DFT results

Ca2ZrPbO6 (space group C2/m) by HSE06+BSE -> BSE refractive index at 589 nm 2.218
Ba2H2O2BrCl (space group P3m1), 2 + 2 superlattice by HSE06+BSE -> BSE refractive index at 589 nm 1.824
hexagonal Lu2O3 by HSE06+BSE -> BSE refractive index at 589 nm 2.138; vs lab value: Lu2O3 (Ia-3): refractive index = 1.91 (polycrystal, at 1060 nm, prism method)